| Crystal | Symmetry | System | Functional | Remark | Result | expt. |
|---|---|---|---|---|---|---|
| Ga6S7 | P2_1/m | P = 6 GPa | PBEsol | - | unit-cell edge length a 8.209 Å; unit cell dimension b 3.555 Å; c 15.29 Å; mass density 4.864 g cm⁻³; avg. NN distance rNN 2.373 Å; mean radius of the first coordination shell around the gallium site 2.535 Å | - |
| In4Al2As5Sb | Cm | (100)-plane biaxial strain: +2% | r²SCAN | - | unit-cell edge length a 14.04 Å; unit cell dimension b 4.362 Å; c 12.34 Å; mass density 4.938 g cm⁻³; avg. NN distance rNN 2.555 Å; minimum first-shell coordination distance d_min of As 2.450 Å | - |
| ordered Hf0.5Zr0.5WMo | Imm2 | (001)-plane biaxial strain: +2.25% | PBEsol | - | unit-cell edge length a 5.424 Å; unit cell dimension b 5.475 Å; c 7.353 Å; mass density 12.61 g cm⁻³; avg. NN distance rNN 2.799 Å; minimum first-shell coordination distance d_min of Zr 3.072 Å | - |
| MgSn2O5 | Cmcm | - | PBEsol | - | unit-cell edge length a 3.946 Å; unit cell dimension b 10.35 Å; c 10.21 Å; mass density 5.439 g cm⁻³; avg. NN distance rNN 2.019 Å; minimum first-shell coordination distance d_min of O 1.976 Å | - |
| InS (indium(II) sulfide) | P6_3/mmc | P63/mmc symmetry prior to optimization | PBE+D3(BJ) | - | unit-cell edge length a 3.881 Å; c 16.18 Å; mass density 4.621 g cm⁻³; avg. NN distance rNN 2.533 Å; shortest distance between indium and a neighbouring atom 2.533 Å | InS (orthorhombic, Pnnm): density = 5.2 g/cm³ (298 K) |
| WMo2Al | Ama2 | [001] axis strained uniaxially by +2.4% | r²SCAN | - | unit-cell edge length a 4.914 Å; unit cell dimension b 6.965 Å; c 7.198 Å; mass density 10.86 g cm⁻³; avg. NN distance rNN 2.553 Å; minimum first-shell coordination distance d_min of Al 2.755 Å | - |
| M'-YTaO4 | P2/c | -1.6% biaxial strain in the (001) plane | PBE | - | unit-cell edge length a 5.066 Å; unit cell dimension b 5.451 Å; c 5.392 Å; mass density 7.494 g cm⁻³; avg. NN distance rNN 1.986 Å; minimum first-shell coordination distance d_min of Ta 1.879 Å | YTaO4 (M' monoclinic, P2/c): density = 7.55 g/cm³ (lightly doped phosphor); YTaO4 (P2/c): a = 5.109, c = 5.296 Å (powder, synchrotron X-ray diffraction, on the paper's own axes) |
| ordered PbS0.2Te0.8 | I4/mmm | (001)-plane biaxial strain: -1% | PBEsol | - | unit-cell edge length a 4.450 Å; c 31.69 Å; mass density 8.351 g cm⁻³; avg. NN distance rNN 3.086 Å; minimum first-shell coordination distance d_min of Te 3.152 Å; maximum first-shell bond length around tellurium 3.302 Å | - |
| ordered In0.5GaAl0.5O3 | R3 | ordered, space group R3, 100% unlike pairs | PBE | - | unit-cell edge length a 5.132 Å; c 13.82 Å; mass density 5.961 g cm⁻³; avg. NN distance rNN 1.956 Å | - |
| 4H-zinc monosulfide | - | - | PBE | - | unit-cell edge length a 3.850 Å; c 12.60 Å; mass density 4.002 g cm⁻³; avg. NN distance rNN 2.358 Å | a = 3.82, c = 12.48 Å (4H); ZnS (phase not stated): density = 4.09 g/cm³ (Irtran 2) |
| GeSSe | P3m1 | - | PBE+D3(BJ) | - | unit-cell edge length a 3.506 Å; c 5.857 Å; mass density 4.893 g cm⁻³; avg. NN distance rNN 2.480 Å | GeSSe (β): density = 3.6 g/cm³ (phase obtained by shock compression) |
| Na3IrNi2O6 | C2/m | - | PBE+U | - | unit-cell edge length a 5.355 Å; unit cell dimension b 9.277 Å; c 5.580 Å; lattice parameter β (conventional cell) 108.7 degrees | - |
| Y3Sc2InN6 | Cm | (010)-plane biaxial strain: -0.75% | PBEsol | - | unit-cell edge length a 17.01 Å; unit cell dimension b 3.346 Å; c 5.745 Å; mass density 5.984 g cm⁻³; avg. NN distance rNN 2.295 Å; minimum first-shell coordination distance d_min of In 2.320 Å | - |
| MgGeN2 | P3m1 | +1.6% uniaxial strain along [0001] | PBE | - | unit-cell edge length a 3.236 Å; c 5.504 Å; mass density 4.157 g cm⁻³; avg. NN distance rNN 1.902 Å; average transverse strain -0.274 % | unstrained MgGeN2 (Pna21): density = 4.41 g/cm³ (X-ray density, X-ray powder diffraction) |
| Ni2NH | P-4m2 | - | PBEsol | - | unit-cell edge length a 2.622 Å; c 4.687 Å; mass density 6.822 g cm⁻³; avg. NN distance rNN 1.728 Å; minimum first-shell coordination distance d_min of Ni 1.696 Å; maximum first-shell bond length around nickel 1.824 Å | - |
| SiO2 | C2 | -1.5% biaxial strain in the (001) plane | PBE | - | unit-cell edge length a 7.549 Å; unit cell dimension b 11.89 Å; c 4.992 Å; mass density 1.936 g cm⁻³; avg. NN distance rNN 1.624 Å; minimum first-shell coordination distance d_min of Si 1.611 Å | unstrained SiO2 (amorphous, fused quartz): density = 2.2 g/cm³ (298 K) |
| HfSnS3Se | P3m1 | - | PBE+D3(BJ) | - | unit-cell edge length a 3.662 Å; c 11.71 Å; mass density 5.770 g cm⁻³; avg. NN distance rNN 2.580 Å | - |
| ordered MgS0.5Se0.5 | R-3m | - | PBEsol | - | unit-cell edge length a 3.759 Å; c 18.42 Å; mass density 3.527 g cm⁻³; avg. NN distance rNN 2.641 Å; minimum first-shell coordination distance d_min of Mg 2.624 Å; maximum first-shell bond length around magnesium 2.694 Å | - |
| HfZr2N3 | Cmcm | - | PBEsol | - | unit-cell edge length a 4.534 Å; unit cell dimension b 13.60 Å; c 4.535 Å; mass density 9.574 g cm⁻³; avg. NN distance rNN 2.246 Å | - |
| PbHfCO | P3m1 | - | rev-vdW-DF2 | doubtful | unit-cell edge length a 3.671 Å; c 6.358 Å | - |
| zinc-blende aluminum monophosphide | - | - | PBE | - | unit-cell edge length a 5.507 Å; mass density 2.305 g cm⁻³; avg. NN distance rNN 2.384 Å; minimum first-shell coordination distance d_min of Al 2.384 Å; maximum first-shell bond length around aluminum 2.384 Å | a = 5.46 Å (cubic), density = 2.4 g/cm³ (cubic, 300 K) |
| Nd2Fe15Co2 | R-3m | - | PBE | - | unit-cell edge length a 8.536 Å; c 12.51 Å | a = 8.56, c = 12.507 Å (Th2Zn17 type, XRD Rietveld refinement) |
| InAl2As2Sb | P3m1 | - | r²SCAN | - | unit-cell edge length a 4.209 Å; c 10.43 Å; mass density 4.567 g cm⁻³; avg. NN distance rNN 2.549 Å | - |
| TbAl4 | Imma | - | PBEsol | - | unit-cell edge length a 4.394 Å; unit cell dimension b 6.159 Å; c 13.62 Å; mass density 4.810 g cm⁻³; avg. NN distance rNN 2.757 Å; minimum first-shell coordination distance d_min of Al 2.608 Å | TbAl4 (phase not stated): density = 4.661 g/cm³ (X-ray density) |